Ga3AlN3As [Pm] was studied in HSE06, where its theoretical energy gap equals 0.00 eV.

Within r2SCANh, BeCd$_{2}$Zn$_{2}$Te$_{5}$ [Imm2, no. 44] is found to have a theoretical energy gap of 2.20 eV.

Ga$_{3}$AlNSb$_{3}$ [Pmm2, no. 25] was studied in rev-vdW-DF2, where its theoretical energy gap equals 0.00 eV.

Within TPSS, ZrTiHf2O8 [Immm] (on the lattice of ZrTiGe2O8) is found to have a theoretical energy gap of 3.07 eV.

Within HSE06, NaAg3Cl3Br [P4/mmm] is found to have a theoretical energy gap of 2.26 eV.

HgCdSTe [R3m, no. 160] was studied in revTPSS, where its theoretical energy gap equals 0.00 eV.

Pb$_{4}$SSe$_{2}$Te [Pmm2, no. 25] was studied in r2SCAN, where its theoretical energy gap equals 0.63 eV.

spinel MgV2O4 [Fd-3m] (+0.8% uniaxial strain along [001]) was studied in PBEsol (remark: not the ground state), where its theoretical energy gap equals 0.00 eV.

Within r2SCAN+rVV10, chromium silicon telluride (CrSiTe$_{3}$) [R$\bar{3}$, no. 148] (uniaxial strain ε = +2.4% along [1$\bar{1}$00]) is found to have a theoretical energy gap of 0.54 eV. In the lab, unstrained CrSiTe3 (layered rhombohedral R-3) shows a band gap of 0.4 eV (single crystal, 300 K, UV-visible absorption).

RbK2OCl [P4/mbm] was studied in DSH, where its theoretical energy gap equals 4.37 eV.

Pb2Ge2PAs3 [C2] (on the lattice of Cd2Ge2PAs3) was studied in HSE06, where its theoretical energy gap equals 0.00 eV.

Within r2SCAN+SOC, Al$_{8}$P$_{4}$As$_{3}$Sb [P3m1, no. 156] is found to have a theoretical energy gap of 0.45 eV.

Within HSEsol, NiPt$_{3}$Cu$_{8}$ [P$\bar{3}$m1, no. 164] is found to have a theoretical energy gap of 0.00 eV.

Ti$_{2}$N$_{2}$O [C2/m, no. 12] was studied in MS-B86bl, where its theoretical energy gap equals 0.85 eV.

Within HISS+SOC, Ba$_{2}$LaNbO$_{6}$ [R$\bar{3}$, no. 148] (biaxially strained by +1.6% in the (0001) plane) is found to have a theoretical energy gap of 5.26 eV.

AlB$_{3}$P$_{4}$ [Cm, no. 8] (biaxially strained by +0.8% in the (010) plane) was studied in GFN1-xTB (tight binding), where its theoretical energy gap equals 0.47 eV.

CaSiO$_{2}$S [P4mm, no. 99] was studied in DD-PBE0, where its theoretical energy gap equals 2.93 eV.

Within CAM-B3LYP, Cu2CdGeS2Se2 [Fmm2] (-3.6% biaxial strain in the (001) plane, other dimensions held) is found to have a theoretical energy gap of 4.14 eV.

CuGa$_{3}$P$_{2}$Te$_{2}$ [P$\bar{4}$m2, no. 115] (keeping the CuIn$_{3}$P$_{2}$Te$_{2}$ lattice) was studied in HSE06, where its theoretical energy gap equals 0.43 eV.

YAg [P6$_{3}$/mmc, no. 194] was studied in r2SCAN, where its theoretical energy gap equals 0.00 eV. Experimentally, YAg (B2 (CsCl type), Pm-3m) has a band gap of 0 eV (a metal, no gap).

Within HSE06, Sr$_{2}$IrH$_{5}$ [I4mm, no. 107] (uniaxial strain ε = +3.6% along [001]) is found to have a theoretical energy gap of 1.25 eV.

Zr5Co [P4/mmm] (+4.5% shear strain between [100] and [001]) was studied in optB88-vdW, where its theoretical energy gap equals 0.00 eV.

LuScTa$_{2}$O$_{8}$ [C2, no. 5] (keeping the YLuTa$_{2}$O$_{8}$ lattice) was studied in HSEsol, where its theoretical energy gap equals 5.35 eV.

Within HSE06, In2GaAlSb4 [P-4m2] is found to have a theoretical energy gap of 0.77 eV.